- TiPtSe2Te2 [P-3m1], Bi substituting for Pt, 1 in 4: r²SCAN+D3(BJ) a 3.779 Å, cell parameter along the c axis 12.43 Å, ⟨dNN⟩ (dopant site, 6-fold coordination) 2.944 Å, change in average atomic volume 6.116 %
- Ge5Si [No. 44], Ge_Si^{×}, Ge-rich chemical potentials, 54 atoms per supercell, biaxial ε∥ = -0.75% in (001): LDA (remark: doubtful: it includes the strain energy of another functional's geometry) formation enthalpy 0.0 eV
- Ta-Mo compound Ta6Mo [No. 12]: EAM (force field) average volume per atom 18 Å^3/atom
- As2Ga4In3P5 [No. 8]: PBE a 17.80 Å, lattice constant b 4.069 Å, cell parameter along the c axis 9.978 Å, interaxial angle β in the conventional cell 112.2 °
- 4H-silicon carbide [No. 186], C_Si^{×} (site 1 of 2), 32-atom cell, C-rich growth conditions: PET-OMAD-S (machine-learned potential) formation enthalpy 3.3 eV
- Na2Li2TeSe [R3m], (11-20) surface, 9.4 Å film: PBE (remark: doubtful: it includes the strain energy of another functional's geometry) surface energy γ 0.3 J m⁻²
- Sb4Sn7Ge [P2]: PBEsol E_form 0.0 eV atom⁻¹
- MnP-type rhodium germanide: LDA theoretical band gap Eg 0.0 eV [measured: band gap = 0 eV (B31 (MnP type), a metal, no gap)]
- wurtzite lithium chloride: MACE-MPA-0 (machine-learned potential) average volume per atom 22 Å^3/atom [measured: LiCl (Fm-3m): volume = 17.00 Å³/atom (diffraction)]
- Cd2Mg2S3Te [Pm]: PET-MAD-S 1.6 (machine-learned potential) E_form -1.1 eV atom⁻¹
- MnSnO3 [R3c], Ga substituting for Sn, 1 in 8: PBEsol (remark: doubtful) density of states N(E) averaged over approximately EF ± 0.4 eV 0.195 states/eV per atom, electron spin polarization in an energy window around EF -7.66 %
- Sn3PtS8 [P-1], Cl substituting for S (site 1 of 4), 1 in 16: PBE+D3(BJ) a 3.659 Å, lattice constant b 6.321 Å, cell parameter along the c axis 11.86 Å, ⟨dNN⟩ (dopant site, 3-fold coordination) 2.755 Å, change in average atomic volume 2.091 %
- Mo2NbSi12TaTi2 [No. 5]: PET-OMAD-S (machine-learned potential) incompressibility 167 GPa
- Al2As3Ga2P [No. 115], N_P, sublattice concentration 1/4: PBEsol theoretical max. energy gap near EF 0.375 eV, theoretical energy gap between occupied and unoccupied states 0.375 eV
- Na2MoO4 [Fd-3m], Nb substituting for Mo, 1 in 8: HSE03 theoretical max. energy gap near EF 4.699 eV, theoretical energy gap between occupied and unoccupied states 0.586 eV, net magnetic moment of the simulation cell (spin only) 1 μ_B, maximum site-projected spin moment 0.230 μ_B [measured: undoped Na2MoO4 (Fd-3m): optical gap = 4.57 eV (absorption edge from [F(R)hv]^2 plot, UV-Vis diffuse reflectance)]
- (11-20)-oriented AlGaPSb surface [No. 160], 4.2 Å thin film: SevenNet-l3i5 (machine-learned potential) surface energy γ 0.4 J m⁻²
- Al3C2InO2 [No. 156]: r2SCAN density of states N(E) averaged over approximately EF ± 0.4 eV 0.083 states/eV per atom
- (001)-oriented Al2Ga2O8Si surface [No. 12], 14.9 Å thin film: PBEsol VBM depth below vacuum 6.6 eV
- Sn (tin) [No. 74], (100) surface plane, 5.8 Å thin film: PET-MAD-S 1.6 (machine-learned potential) surface energy γ 0.3 J m⁻² [measured: Sn (I41/amd): mean surface energy = 0.69 J/m²]
- (10-11)-oriented α-zirconium surface [No. 194], 12.1 Å thin film: PBE work function 3.9 eV [measured: Zr (α, P63/mmc): work function = 4.05 eV]
- Y3InO6 (yttrium indium oxide) [No. 7]: PBEsol low-frequency dielectric constant 19
- Ca2N (dicalcium nitride) [No. 166], (11-20) surface plane, 8.9 Å thin film: PBEsol work function 2.4 eV [measured: Ca2N (R-3m): work function = 2.6 eV (plane perpendicular to the anionic electron layer)]
- Cs [P63/mmc]: PBE average volume per atom 117 Å^3/atom [measured: Cs (Im-3m): volume = 110.45 Å³/atom (5 K, diffraction)]
- As3Ga4In2P3 [No. 156], Sn_In (next to 4 As), sublattice concentration 1/6: PBE+D3(BJ) (remark: doubtful: it includes the strain energy of another functional's geometry) substitutional energy 0.7 eV